We ran r2SCAN meta-GGA on MgS (No. 156) (-1% biaxial strain in the (0001) plane) (remark: without LO-TO splitting) and found that its maximum zone-center phonon frequency (no LO-TO splitting) is 431 cm⁻¹. As measured, unstrained MgS (Fm-3m) has a highest zone-centre phonon of 240 cm⁻¹ (infrared spectroscopy).
We ran GGA-PBEsol on ScGa2Y3N6 (No. 8) (on the lattice of ScGa2In3N6) (remark: without LO-TO splitting) and found that its maximum zone-center phonon frequency (no LO-TO splitting) is 726 cm⁻¹.
We ran GGA-PBE on wurtzite InAs (-2% biaxial strain in the (0001) plane) (remark: without LO-TO splitting) and found that its maximum zone-center phonon frequency (no LO-TO splitting) is 210 cm⁻¹. In experiments on InAs (P63mc), the highest zone-centre phonon is 217.2 cm⁻¹ (nanostructure, 78 K, Raman scattering).
When hcp Hf (P63/mmc) is calculated with GGA-PBEsol (remark: without LO-TO splitting), the maximum zone-center phonon frequency (no LO-TO splitting) is 102 cm⁻¹.
When Al2GeSiO7 (No. 8) is calculated with rigid-ion Morse (force field) (remark: without LO-TO splitting), the maximum zone-center phonon frequency (no LO-TO splitting) is 1054 cm⁻¹.
When HfWO5 (Pmma) is calculated with PET-MAD-S 1.6 (machine-learned potential) (remark: without LO-TO splitting), the maximum zone-center phonon frequency (no LO-TO splitting) is 976 cm⁻¹.
We ran MACE-MPA-0 (machine-learned potential) on InAl5 (No. 10) (remark: without LO-TO splitting) and found that its maximum zone-center phonon frequency (no LO-TO splitting) is 250 cm⁻¹.
We ran PET-OMat-S (machine-learned potential) on Ca6SnBiN2 (No. 225) (remark: without LO-TO splitting) and found that its maximum zone-center phonon frequency (no LO-TO splitting) is 373 cm⁻¹.
We ran PET-OMat-S (machine-learned potential) on GaBP2 (R3m) (+1.6% biaxial strain in the (0001) plane, other dimensions held) (remark: without LO-TO splitting) and found that its maximum zone-center phonon frequency (no LO-TO splitting) is 703 cm⁻¹.
We ran GGA-PBEsol on FePI (No. 31) (-2% uniaxial strain along [010]) (remark: without LO-TO splitting) and found that its maximum zone-center phonon frequency (no LO-TO splitting) is 397 cm⁻¹.
We ran DFT-LDA on GeBi2Te4 (No. 166) (remark: without LO-TO splitting) and found that its maximum zone-center phonon frequency (no LO-TO splitting) is 153 cm⁻¹. Experiment gives it a highest zone-centre phonon of 159.8 cm⁻¹ (single crystal, 4 K, Raman scattering).
We ran GGA-PBE on ordered In0.5Al0.5N (No. 156) (-1% biaxial strain in the (0001) plane) (remark: without LO-TO splitting) and found that its maximum zone-center phonon frequency (no LO-TO splitting) is 702 cm⁻¹.
When TiSiO4 (No. 3) (+3% uniaxial strain along [001], other dimensions held) is calculated with rigid-ion Morse (force field) (remark: without LO-TO splitting), the maximum zone-center phonon frequency (no LO-TO splitting) is 1026 cm⁻¹.
When Pb4MoWCr2O12 (No. 139) is calculated with MACE-MPA-0 (machine-learned potential) (remark: not the ground state; without LO-TO splitting), the maximum zone-center phonon frequency (no LO-TO splitting) is 842 cm⁻¹.
When Al2B2N3P (Cm) is calculated with PET-OMat-S (machine-learned potential) (remark: without LO-TO splitting), the maximum zone-center phonon frequency (no LO-TO splitting) is 1334 cm⁻¹.
When Ba2LaNbO6 (No. 12) (-3.6% biaxial strain in the (001) plane) is calculated with GGA-PBEsol (remark: without LO-TO splitting), the maximum zone-center phonon frequency (no LO-TO splitting) is 771 cm⁻¹.
When rock-salt RbCl (Fm-3m) is calculated with DFT-LDA (remark: without LO-TO splitting), the maximum zone-center phonon frequency (no LO-TO splitting) is 138 cm⁻¹. Measurements on RbCl (Fm-3m) find a highest zone-centre phonon of 118 cm⁻¹ (film, far-infrared transmission).
We ran revPBE+D3(BJ) on stishovite (SiO2) (No. 136) (at 5 GPa) (remark: without LO-TO splitting) and found that its maximum zone-center phonon frequency (no LO-TO splitting) is 955 cm⁻¹. Experiment gives SiO2 (rutile (stishovite), P42/mnm) at ambient pressure a highest zone-centre phonon of 967 cm⁻¹ (Raman scattering).
We ran GGA-PBE on NaNCO (R3m) (+2.4% uniaxial strain along [0001], other dimensions held) (remark: without LO-TO splitting) and found that its maximum zone-center phonon frequency (no LO-TO splitting) is 2237 cm⁻¹.
We ran GGA-PBEsol on rock-salt SnAs (Fm-3m) (remark: without LO-TO splitting) and found that its maximum zone-center phonon frequency (no LO-TO splitting) is 96 cm⁻¹.
We ran SevenNet-0 (machine-learned potential) on zinc-blende NbN (remark: without LO-TO splitting) and found that its maximum zone-center phonon frequency (no LO-TO splitting) is 216 cm⁻¹.
When CdZn2Te3 (No. 119) (+4.5% shear strain between [001] and [110]) is calculated with GGA-PBEsol (remark: without LO-TO splitting), the maximum zone-center phonon frequency (no LO-TO splitting) is 186 cm⁻¹.
When Ge4Sn (I-4m2) is calculated with PET-OMat-S (machine-learned potential) (remark: without LO-TO splitting), the maximum zone-center phonon frequency (no LO-TO splitting) is 262 cm⁻¹.
When HfZrSi2O8 (No. 47) (on the lattice of HfZrGe2O8) is calculated with PET-OMat-S (machine-learned potential) (remark: without LO-TO splitting), the maximum zone-center phonon frequency (no LO-TO splitting) is 844 cm⁻¹. When unstrained HfZrSi2O8 (alloy, I41/amd) is measured, the highest zone-centre phonon is 1014 cm⁻¹ (Raman spectroscopy).